First-principles data

At the vdW-DF3-opt2 level, barium gallium telluride (BaGa2Te4) [Cccm] shows a computed E_gap of 0.23 eV.
At the OFR2 level, a sheet of Hf2PSe2 [R-3m] (3 layers) shows a computed E_gap of 0.00 eV.
At the HSE06 hybrid DFT level, Ba2SeTe [R-3m] shows a computed E_gap of 2.42 eV.
According to HSE06 hybrid DFT, wurtzite-derived Zn2PN3 has a computed E_gap of 4.17 eV. Experiment gives it a band gap of 4.2 eV (powder, N K-edge X-ray emission and absorption spectroscopy).
At the DFT (PBEsol) level, Hf5PtZn4 intermetallic [P4/mmm] shows a computed E_gap of 0.00 eV.
According to HSE06 hybrid DFT, the (10-10) surface of Sc3Ir2In3 [P-62m] (6.4 Å film) has a computed E_gap of 0.00 eV.
According to evGW0@PBEsol, KSbSSe [Cm] has a computed E_gap of 1.51 eV.
According to HSE06 hybrid DFT, a film with its surfaces parallel to the (0001) planes of Zr3In intermetallic (~10 Å thick) has a computed E_gap of 0.00 eV.
At the OFR2 level, corundum-type Ti2O3 [R-3c] shows a computed E_gap of 0.00 eV. In experiments on it, the band gap is 0.1 eV (α, approximate value).
According to r²SCAN+SOC, AuCu4Zn4 [I4/mmm] has a computed E_gap of 0.00 eV.
According to mBEEF, YScAuAg [F-43m] has a computed E_gap of 0.00 eV.
At the BLYP level, Cs2Ga3 [I4/mmm] shows a computed E_gap of 0.00 eV.
At the HISS level, a film with its surfaces parallel to the (110) planes of ZrTiPd2 intermetallic (film thickness ~13 Å, plane indexed on the ordered lattice) shows a computed E_gap of 0.00 eV.
According to HSE06 hybrid DFT, the (11-20) face of Ru3RhPt2 intermetallic [P3m1] (8.1 Å thick layer) has a computed E_gap of 0.00 eV.
According to HISS, the (100) surface of Ba2PbF6 [Immm] (4.3 Å film) has a computed E_gap of 6.87 eV.
According to r2SCAN meta-GGA, Ru2Rh2Co3 [Cm] has a computed E_gap of 0.00 eV.
According to N12-SX, a film with its surfaces parallel to the (110) planes of lithium chloride (LiCl) (≈12 Å thick, Li → Na substitution at the outermost Li sites) has a computed E_gap of 4.21 eV.
According to DFT-LDA, the (001) face of indium tin iodide (InSnI3) [C2/m] (11.6 Å thick layer) has a computed E_gap of 1.66 eV.
At the DFT (PBEsol) level, Sn6Ge2TeSe7 [I4/mmm] shows a computed E_gap of 0.00 eV.
According to HSE06 hybrid DFT, Mo2Ru5Cu [Amm2] has a computed E_gap of 0.00 eV.
According to HSE06 hybrid DFT, ZnHg3S4 [P63mc] has a computed E_gap of 1.06 eV.
According to DFT (PBEsol), SiGe [Pnnm] has a computed E_gap of 0.44 eV. Experiment gives Si0.5Ge0.5 (alloy, amorphous) an optical gap of 1.43 eV (film, hydrogenated a-Si,Ge:H, about 50 at.% Ge, magnetron sputtered, Tauc plot).
According to optPBE-vdW, a CeCuOTe(100) slab [P4/nmm] (12.1 Å thick layer) has a computed E_gap of 0.00 eV.
At the HISS+SOC level, the (110) face of MgHfNiZn intermetallic [F-43m] (11.1 Å thick layer) shows a computed E_gap of 0.00 eV.
At the DFT (PBEsol) level, BaAu2AlSn intermetallic [P4/nmm] shows a computed E_gap of 0.00 eV.
According to DFT (PBEsol), the (11-20) face of LaYGa2Al2 intermetallic [P-3m1] (8.6 Å thick layer) has a computed E_gap of 0.00 eV.
According to r2SCAN meta-GGA, the (110) surface of Hf5CoZn4 [P4/mmm] (9.1 Å film) has a computed E_gap of 0.00 eV.
At the HSE06 hybrid DFT level, a film with its surfaces parallel to the (010) planes of rubidium silver niobium sulfide (Rb2AgNbS4) (≈14 Å thick, S → Se substitution at the outermost S sites) shows a computed E_gap of 2.36 eV.
According to HSE06 hybrid DFT, a film with its surfaces parallel to the (100) planes of Sc3SiN (roughly 9 angstroms thick, using the ordered phase's crystallographic axes, outermost scandium atoms replaced by indium) has a computed E_gap of 0.00 eV.
At the PBEsol+DMFT level, the (010) face of lanthanum cobalt carbide (LaCoC) [P21/c] (9.4 Å thick layer) shows a computed E_gap of 0.00 eV.
At the HSE06 hybrid DFT level, the (110) face of Ru3Pt5 intermetallic [P4/mmm] (5.8 Å thick layer) shows a computed E_gap of 0.00 eV.
According to evGW@r²SCAN, Cd3Zn3S4Se2 [Cm] has a computed E_gap of 2.35 eV.